{"compound": "tetragonal gallium orthoniobate (GaNbO4)", "space_group": "P-4m2, No. 115", "method": "GW (G0W0 from PBE)", "calculated smallest direct gap [eV]": 3.562}
{"compound": "rhombohedral Al2YLaO6", "space_group": "R32, No. 155", "system": "+1.6% (0001) biaxial strain", "method": "DFT-PBE", "calculated smallest direct gap [eV]": 4.575}
{"compound": "tetragonal tungstic oxide", "space_group": "P4/ncc, No. 130", "system": "P = 4 GPa", "measured": "WO3 (P21/c) at ambient pressure: smallest direct gap = 3.5 eV (direct optical gap, photoelectrochemical)", "method": "HSE06@PBE", "calculated smallest direct gap [eV]": 2.871}
{"compound": "monoclinic magnesium metagermanate (MgGeO3)", "space_group": "C2/m, No. 12", "system": "+0.75% [100] uniaxial strain", "measured": "unstrained MgGeO3 (Pbca): optical gap = 5.68 eV (polycrystal, 295 K, diffuse reflectance)", "method": "HSE06@PBE", "calculated smallest direct gap [eV]": 4.498}
{"compound": "ilmenite-type manganese metagermanate", "system": "P = 5 GPa", "method": "DFT-PBEsol", "calculated smallest direct gap [eV]": 1.214}
{"compound": "cubic boron nitride", "system": "+1% (001) biaxial strain", "measured": "BN (hexagonal (layered), P63/mmc): smallest direct gap = 6.42 eV (film, 300 K, photocurrent excitation spectroscopy)", "method": "HSE06@PBE", "calculated smallest direct gap [eV]": 10.32}
{"compound": "B5N2As3", "space_group": "Imm2", "method": "GFN1-xTB (tight binding)", "calculated smallest direct gap [eV]": 1.438}
{"compound": "BaSrTi2O6", "space_group": "Pm", "system": "+1.6% biaxial strain in the (100) plane", "measured": "BaSrTi2O6 (alloy, Pm-3m): smallest direct gap = 3.96 eV (film, optical transmittance)", "method": "DFT-PBE", "calculated smallest direct gap [eV]": 2.293}
{"compound": "scheelite-type potassium tetraoxotechnetate(VII)", "space_group": "I41/a, No. 88", "system": "P = 12 GPa", "method": "DFT-PBE", "calculated smallest direct gap [eV]": 3.118}
{"compound": "BiPF10", "space_group": "P-1", "method": "HSE06@PBE", "calculated smallest direct gap [eV]": 3.925}
{"compound": "cubic zirconium oxide", "system": "P = 12 GPa", "measured": "ZrO2 (monoclinic, P21/c) at ambient pressure: smallest direct gap = 5.3 eV (electron energy loss spectroscopy)", "method": "GW (G0W0 from LDA)", "calculated smallest direct gap [eV]": 5.557}
{"compound": "AgMg2GaSe4", "space_group": "Pmn21", "system": "+3.6% biaxial strain in the (010) plane, other dimensions held", "method": "HSE06@PBE", "calculated smallest direct gap [eV]": 2.176}
{"compound": "γ-indium sulphide", "space_group": "P-3m1, No. 164", "system": "-1% (0001) biaxial strain", "measured": "unstrained In2S3 (β, I41/amd): smallest direct gap = 2.03 eV (300 K, optical)", "method": "DFT-PBEsol", "calculated smallest direct gap [eV]": 0.991}
{"compound": "hexagonal TiKAsCl2", "space_group": "P-6m2, No. 187", "method": "r²SCANh", "calculated smallest direct gap [eV]": 0.977}
{"compound": "1T-stannic selenide", "measured": "smallest direct gap = 1.62 eV (CdI2 type, single crystal, 300 K, forbidden direct transitions, optical absorption edge)", "method": "HSE06@PBE", "calculated smallest direct gap [eV]": 1.459}
{"compound": "Sr3ZrTi2O9", "space_group": "P-3m1", "system": "+2.25% shear strain between [11-20] and [0001]", "method": "DFT-HSE06", "calculated smallest direct gap [eV]": 3.962}
{"compound": "rhombohedral GaAlIn2O6", "space_group": "R3, No. 146", "system": "-1% (0001) biaxial strain", "method": "DFT-PBE", "calculated smallest direct gap [eV]": 2.066}
{"compound": "BiTaO4", "space_group": "Cmmm", "measured": "BiTaO4 (P-1): band gap = 3.06 eV (powder, UV-vis diffuse reflectance)", "method": "GW (G0W0 from PBE)", "calculated smallest direct gap [eV]": 2.648}
{"compound": "trigonal Al5YN6", "space_group": "P-3m1, No. 164", "method": "DFT-HSE06", "calculated smallest direct gap [eV]": 2.273}
{"compound": "ZrHfO4", "space_group": "I-4m2", "system": "+3% biaxial strain in the (001) plane, other dimensions held", "method": "optB88-vdW", "calculated smallest direct gap [eV]": 4.099}
{"compound": "AgLi2CuS2", "space_group": "P-6m2", "system": "at 8 GPa", "method": "HSEsol", "calculated smallest direct gap [eV]": 1.157}
{"compound": "monoclinic ordered Sn0.375Si0.125Ge0.5", "space_group": "Cm, No. 8", "method": "PBE0", "remark": "doubtful: the k-mesh, or the interpolation on it, may be too coarse", "calculated smallest direct gap [eV]": 0.465}
{"compound": "monoclinic AuLiI4", "space_group": "P21/c, No. 14", "system": "+1% (001) biaxial strain", "method": "PBE+D3(BJ)", "calculated smallest direct gap [eV]": 0.575}
{"compound": "orthorhombic ordered Si0.5Ge0.5", "space_group": "Pmm2, No. 25", "system": "+1.5% (001) biaxial strain", "method": "B3LYP", "calculated smallest direct gap [eV]": 1.633}
{"compound": "In4TeSe2S", "system": "two-dimensional crystal", "method": "DFT (LDA)", "calculated smallest direct gap [eV]": 1.449}
{"compound": "trigonal ordered Na0.5Li0.5S", "space_group": "P3m1, No. 156", "method": "DFT-PBEsol", "calculated smallest direct gap [eV]": 1.157}
{"compound": "trigonal ordered Ga0.5Al0.5As", "space_group": "P3m1, No. 156", "method": "PBE0@PBE", "calculated smallest direct gap [eV]": 1.893}
{"compound": "trigonal Al2InP3", "space_group": "P3m1, No. 156", "system": "uniaxial [1-100] strain of +2%, laterally clamped", "method": "HSE06@PBE", "calculated smallest direct gap [eV]": 2.376}
{"compound": "BaSrNBr", "space_group": "R3m", "system": "+1.2% uniaxial strain along [0001]", "method": "HSE06@PBE", "calculated smallest direct gap [eV]": 2.641}
{"compound": "2H-carborundum", "system": "B4-type starting model", "measured": "SiC (3C, F-43m): smallest direct gap = 6.0 eV (298 K)", "method": "GFN1-xTB (tight binding)", "calculated smallest direct gap [eV]": 4.221}
{"compound": "orthorhombic Ca2K2Cl5Br", "space_group": "Cmmm, No. 65", "method": "rev-vdW-DF2", "calculated smallest direct gap [eV]": 4.303}
{"compound": "InAlO3", "space_group": "P63/mmc", "method": "DFT-PBEsol", "calculated smallest direct gap [eV]": 2.612}